HfRh$_6$Ga (space group P4/mmm, No. 123) was studied in MS0, where its theoretical band gap equals 0.00 eV.
AgCu$_2$Pt (space group I$\bar{4}$m2, No. 119) was studied in EAM (force field) (remark: without LO-TO splitting), where its highest Γ-point phonon frequency equals 225 cm^-1.
Cs2AgBiBr6 (space group Fm-3m) was studied in M11, where its theoretical band gap equals 6.82 eV. Experimentally, it has a band gap of 1.95 eV (double perovskite, diffuse reflectance).
Within HSE, K$_3$RbBeP$_2$ (space group R3m, No. 160) is found to have a theoretical band gap of 1.75 eV.
Within DFT-LDA, SrCaCl2 (space group R-3m) is found to have a min. optical phonon freq. at Γ (imag. as negative) of 51.48 cm^-1.
Within r²SCAN, V4WC4 (space group I4/m) is found to have a ρ of 8.056 g/cm³, an average nearest-neighbor distance ⟨d$_{NN}$⟩ of 1.993 Å, a lattice parameter a of 6.577 Å, a lattice constant c of 4.151 Å and an avg. NN distance at the W site (4 neighbors) of 2.102 Å.
Within r²SCAN, ScRh3B2 (space group P6/mmm) is found to have a min. optical phonon freq. at Γ (imag. as negative) of -25.23 cm^-1.
Within r²SCAN, PtNi2Si4 (space group R-3m) (at 6 GPa) is found to have a lattice parameter a of 3.629 Å, a lattice constant c of 24.21 Å, a ρ of 7.665 g/cm³, an average nearest-neighbor distance ⟨d$_{NN}$⟩ of 2.314 Å, a minimum first-shell distance around Pt of 2.493 Å and a maximum first-shell bond length around platinum of 2.530 Å.
Within GGA-PBEsol, K$_2$CdZnP$_2$ (space group P$\bar{6}$m2, No. 187) is found to have an arithmetic mean of the Voigt and Reuss shear moduli of 24.05 GPa, a Hill-averaged Young's modulus of 59.16 GPa, a C$_{11}$ of 108.2 GPa, a C$_{12}$ of 39.96 GPa and a C$_{13}$ of 10.78 GPa.
Within HSE06+BSE, ScZrTaO$_6$ (space group P4$_2$nm, No. 102) (ε$_{biax}$ = -2.4% in the (001) plane) is found to have an electron–hole binding energy of the lowest direct excitonic state of 0.424 eV and a refractive index at 589 nm including excitonic effects of 2.284.
TaNiSi (space group F$\bar{4}$3m, No. 216) (ε$_{biax}$ = -1% in the (001) plane) was studied in MACE-MPA-0 (machine-learned potential), where its E$_{strained}$ − E$_{unstrained}$ equals 3.177 meV per atom and its average in-plane stress (tensile positive) equals -3.427 GPa.
Within DFT-LDA, MgGePAs (space group I2$_1$2$_1$2$_1$, No. 24) is found to have an atomic volume of 22.7 Å^3/atom.